[LDA] monoclinic TaNb2N3 (space group C2/m): density of states within about 0.4 eV of the Fermi level = 0.388 states/eV per atom
[AM05] orthorhombic BaO2 (space group Pnma): calculated smallest direct gap = 3.618 eV
[LDA] MoVSe4, ultrathin sheet, using the MoVS4 cell parameters: work function = 5.5 eV
[PW91] rhombohedral AgAl (space group R-3m), -3% [1-100] uniaxial strain: calculated band gap = 0.0 eV
[PET-OMat-S (machine-learned potential)] rhombohedral Ir2Co3Si10 (space group R-3m) (remark: without LO-TO splitting): top optical phonon = 361 cm-1
[LAK] monoclinic TaNbN (space group Cm), +1.6% biaxial strain parallel to (001): density of states within about 0.2 eV of the Fermi level = 0.339 states/eV per atom
[GFN1-xTB (tight binding)] TaWMo2S8 (space group P-6m2) (remark: without LO-TO splitting): top optical phonon = 441 cm-1
[PBEsol] tetragonal ordered PdGe0.5Si0.5 (space group P4/mmm): energy of formation = -0.3 eV/atom
[SevenNet-0 (machine-learned potential)] orthorhombic Ga2SiO5 (space group Pnma): energy of formation = -2.2 eV/atom
[r2SCAN] Zn2Al5 (space group C2/m), -3% biaxial strain in the (001) plane: volume = 15 Å³/atom
[r2SCAN] monoclinic BaSb2 (space group P21/m) (remark: doubtful): density of states within about 0.2 eV of the Fermi level = 0.094 states/eV per atom
[r2SCAN] orthorhombic AuAg2Bi2 (space group Cmce), under an applied pressure of 1 GPa: longest distance from Ag to its first shell of neighbours = 3.010 Å, change in volume = -1.392 %
[r2SCAN] triclinic Rb2KFe3O6 (space group P-1): net moment = 0.4 μB/atom
[PBEsol] YSc3O6 (space group R3), +2.4% uniaxial strain along [0001]: volume = 13 Å³/atom
[r2SCAN] trigonal IrCo2Ni (space group P3m1): net moment = 1.3 μB/atom
[revPBE] trigonal ordered Ge0.75Si0.25 (space group P3m1), -1.5% biaxial strain parallel to (0001): calculated band gap = 0.3 eV
[HSE06@PBE] ε-GaSe: calculated band gap = 1.5 eV; vs observed: band gap 2.0 eV (300 K)
[PBEsol] monoclinic BaBiO3 (space group C2/m): volume = 17 Å³/atom; vs observed: volume 16.42 Å³/atom (diffraction)
[PBEsol] Pt2Mo-type VNi2 (space group Immm): density of states within about 0.2 eV of the Fermi level = 0.849 states/eV per atom, mean Fermi velocity = 3.505 10⁵ m/s
[SevenNet-l3i5 (machine-learned potential)] SnSiO4 (space group Cmmm), -1% biaxial strain in the (001) plane: energy relative to the unstrained cell = 2.202 meV/atom, mean in-plane stress, positive in tension = -3.475 GPa
[PBE] CaCdCoAs2 (space group I-4m2): net moment = 0.0 μB/atom
[PBE] tetragonal W2CuAl5 (space group P4/mmm): lattice constant a = 3.782 Å, lattice constant c = 8.249 Å, density = 7.966 g/cm³, mean distance to the nearest neighbour = 2.674 Å, shortest distance from W to its first shell of neighbours = 2.674 Å, longest distance from W to its first shell of neighbours = 2.864 Å
[PBEsol] monoclinic ordered PdGe0.25Si0.75 (space group Pm): energy of formation = -0.6 eV/atom
[PBE] tetragonal BaSrZrNbO6 (space group P4mm), -1.2% biaxial strain parallel to (100): volume = 14 Å³/atom